DFT results

With r²SCAN+rVV10, we obtain for TlLu2CuS4 (space group P2/m) a magnetic moment of 0.00 μB per atom.
With r2SCAN, we obtain for orthorhombic VTiBN (space group Cmcm, #63) a magnetic moment of 0.00 μB per atom.
With HSE06, we obtain for monoclinic ZrHfPb<sub>2</sub>O<sub>6</sub> (space group Cm, #8) a calculated band-gap energy of 3.68 eV.
With r2SCAN, we obtain for tetragonal Nb<sub>2</sub>LaRbO<sub>7</sub> (space group P4/mmm, #123) a shear modulus G of 31 GPa and a modulus of elasticity of 83 GPa.
With r2SCAN, we obtain for monoclinic UGaSr<sub>2</sub>O<sub>6</sub> (space group P2<sub>1</sub>/c, #14) a magnetic moment of 0.00 μB per atom.
With r2SCAN, we obtain for cubic KTaO<sub>3</sub> (KTO) (space group Pm-3m, #221) a calculated density of 7.01 g/cm3, an energy above the convex hull of competing phases of -98 meV/atom and an E<sub>coh</sub> per atom of 6.37 eV/atom. When it is measured, the density is 7.012 g/cm³ (cubic perovskite).
Calculations on hexagonal SnPtHo (space group P-62m, #189) with r2SCAN yield an average volume per atom of 21.4 Å³/atom. In the lab, it shows a volume of 21.00 Å³/atom (diffraction).
With r2SCAN, we obtain for Pd6Al2B (space group P-62m) a heat of formation of -0.61 eV/atom.
Calculations on Ta6IrSi2 (space group I4/mcm) with PBE yield a magnetic moment of 0.00 μB per atom.
Calculations on RbAg2As (space group P4/nmm) with r2SCAN yield a calculated density of 5.34 g/cm3 and an E<sub>coh</sub> per atom of 2.65 eV/atom.
Calculations on rhombohedral HfCu<sub>2</sub>Br<sub>6</sub> (space group R-3, #148) with r²SCAN+rVV10 yield an average volume per atom of 26.3 Å³/atom.
Calculations on tetragonal FeVO<sub>4</sub> (ferric vanadate) (space group I4<sub>1</sub>md, #109) with r²SCAN+U yield a maximum altermagnetic spin splitting of 0.62 eV, an avg. altermagnetic splitting ΔE<sub>avg</sub> of 0.107 eV and an energy of the lowest non-altermagnetic order relative to the lowest altermagnetic order of 22.4 meV per magnetic atom.
Calculations on rhombohedral PtCu<sub>3</sub>KO<sub>6</sub> (space group R-3m, #166) (double counting: following, kelvin: 600) with PBEsol+DMFT at 600 K yield a magnetic-ion contribution to the states at the poorer edge of the DMFT gap (0 if there is no gap or a wide band sets it) of 0.0 %.
Calculations on orthorhombic CuLuSrS<sub>3</sub> (space group Cmcm, #63) with r2SCAN yield an average volume per atom of 21.1 Å³/atom. Experiment gives it a volume of 21.15 Å³/atom (298 K, diffraction).
Calculations on AgInS2 (space group R-3m) with r2SCAN yield an average volume per atom of 19.9 Å³/atom. Measurements on it find a volume of 19.76 Å³/atom (diffraction).
With r2SCAN, we obtain for LuOBr (space group P4/nmm) a heat of formation of -3.14 eV/atom.